{"formula": "barium stannate", "sg": "R3̄c, No. 167", "xc": "DD-r²SCANH", "calculated VBM–CBM gap [eV]": 3.71, "lab value": "BaSnO3 (cubic perovskite, Pm-3m): band gap = 3.17 eV (single crystal, 5 K, optical absorption)"}
{"formula": "CoRh₂Ir", "sg": "I4̄m2, No. 119", "xc": "PBEsol+DMFT", "calculated VBM–CBM gap [eV]": 0.00}